Simulation summary

1. As2 Cu1 Mg2 O8 (P-1), F_{i}^0, supercell size: 26 atoms: PBEsol+U+D3(BJ) net spin magnetic moment per cell 1 Bohr magnetons, max. atomic spin moment ms 0.671 Bohr magnetons
2. Ti3Zn3N (titanium zinc nitride) (Fd-3m): optB88-vdW average DOS within approximately ±0.4 eV of the Fermi level 0.745 states/eV per atom
3. Zr3NbAl2C2 (zirconium niobium aluminum carbide) (P3m1): r2SCAN a-axis lattice constant 3.258 Å, lattice constant c 14.43 Å, crystal density 5.566 g/cm³, mean nearest-neighbour distance 2.439 Å, minimum nearest-neighbour distance 2.221 Å
4. Cr1 I1 Se1 (Pmmn): rVV10 Hill shear modulus 19.95 GPa, aggregate Young's modulus Y (VRH) 48.96 GPa, max. atomic spin moment ms 2.949 Bohr magnetons, VRH Poisson's ratio 0.227
5. ordered Mg0.5Zn0.5S (Pnma), (100) slab, thickness t = 9.4 Å: HSE06 surface energy γ 0.40 J/m^2
6. La2SnO5 (lanthanum tin oxide) (Pbam), Bi_{Sn}, sublattice concentration 1/4: LDA (remark: doubtful) net spin magnetic moment per cell 0.003 Bohr magnetons, max. atomic spin moment ms 0.000 Bohr magnetons
7. La2Ag3InAl4 (P-4m2), Zn substituting for Ag (5-fold site), 1 in 12: PBEsol average DOS within approximately ±0.4 eV of the Fermi level 0.453 states/eV per atom
8. wolframite-type MgWO4, Ag_{W}, sublattice concentration 1/4: DSH (remark: doubtful) calculated largest spacing between adjacent energy levels near the Fermi level 2.597 eV [observed: undoped MgWO4 (P2/c): band gap 4.95 eV (77 K, excitation threshold of thermally stimulated luminescence)]
9. ordered Sn0.0625Ge0.0625Si0.875 (I-4m2), V_{Si}^0 (next to 1 Ge and 3 Si), 32-atom simulation cell, with respect to the elemental phases: r2SCAN E_f 3.53 eV
10. Hg2 S1 Te2 Zn1 (I-4m2), (100) slab, thickness t = 8.7 Å: r2SCAN electron affinity (EA) 4.39 eV
11. Bi2Te3 (bismuth telluride), As_{Te} (site 2 of 3) in a sheet, sublattice concentration 1/18: HSE06 electron work function 5.43 eV
12. Rh5Zn4Si (P4/mmm), (110) surface, 4.2 Å film: PBEsol (remark: doubtful) average DOS within approximately ±0.2 eV of the Fermi level 1.153 states/eV per atom
13. Ge5 Si4 Sn3 (Cm), Al_{Ge} (site 5 of 5), sublattice concentration 1/15: PBEsol (remark: doubtful) substitutional energy 0.22 eV
14. BiTe2 (bismuth telluride) (C2/m), 2D slab, number of layers: 2: rVV10 (remark: doubtful) hole effective mass (harmonic mean over directions) 0.182 m₀
15. α-cristobalite GeO2 (P41212), Sn substituting for Ge, 1 in 8: PBEsol calculated largest spacing between adjacent energy levels near the Fermi level 3.052 eV, calculated energy gap between occupied and unoccupied states 3.052 eV [observed: undoped GeO2 (rutile, P42/mnm): band gap 4.68 eV (10 K, optical absorption)]
16. In2AlGaO6 (indium aluminum gallium oxide) (Cm): TASK hole effective mass (harmonic mean over directions) 1.635 m₀, median optical transition energy 11.77 eV